Benchmark for Pb4MnSb6S14 (P21/c)

Volume. Calculations give 25.28 Å³/atom with r2SCAN. Experiment gives 24.42 Å³/atom (diffraction).

Density. Calculations give 5.42 g/cm³ with r2SCAN. Experiment gives 5.612 g/cm³ (monoclinic, calculated from X-ray cell).